Computed values

TaMn4Ru in #216, -2% biaxial strain in the (111) plane
functional: BEEF-vdW
N(E) within ~0.2 eV of EF: 1.024 states/eV per atom
strain energy: 15.97 meV per atom
mean in-plane stress (negative in compression): -10.30 GPa

TiWB in Cmcm
functional: DFT (PBEsol)
ΔHf: -0.6 eV atom⁻¹

Ta2Si in #140, +2.4% uniaxial strain along [100], other dimensions held
functional: DFT-LDA
N(E) within ~0.2 eV of EF: 0.575 states/eV per atom

AuGaS2 in #166, on the lattice of AuAlS2
functional: r2SCAN meta-GGA
calculated smallest direct gap: 1.784 eV

alpha-Ga2O3 in #167
functional: r2SCAN+D4
⟨ε∞⟩: 4.006
n_avg (long-wavelength limit, mean over directions): 2.002
Δn (ne − no): -0.030
measured: electronic permittivity 3.69 (α, corundum); Ga2O3 (R-3c): refractive index 2.01 (film, 269 nm, at 633 nm, spectroscopic ellipsometry)

Cu6TaVTe8 in P-4m2
functional: HSE06 hybrid DFT
calculated Eg: 1.5 eV

BaCa4Cd in #123, +3% biaxial strain in the (001) plane, other dimensions held
functional: DFT (PBEsol)
lowest zone-center optical phonon frequency (negative if imaginary): 38.50 cm^-1

K2SiAs2 in #72
functional: HSE06 hybrid DFT
average volume per atom: 30 Å³/atom

K2Na2Mg3ZnP4 in #42
functional: DFT (PBEsol)
remark: doubtful
hole effective mass (harmonic mean over directions): 0.691 mₑ

Hf3ZnAl3Si2 in P-62m
functional: PET-OMat-S (machine-learned potential)
single-crystal elastic constant C44: 71.64 GPa
Poisson's ratio νH in the Hill approximation: 0.303
longitudinal sound speed in the polycrystalline material: 4.983 km/s
transverse acoustic velocity vT in polycrystalline form: 2.650 km/s
θD^el: 344.8 K

CsBeAs in P63/mmc
functional: DFT-LDA
remark: doubtful: it includes the strain energy of another functional's geometry
total energy with respect to the C2/m structure: 86.52 meV per atom

In4P2NSb in #156
functional: optB88-vdW
N(E) within ~0.2 eV of EF: 0.112 states/eV per atom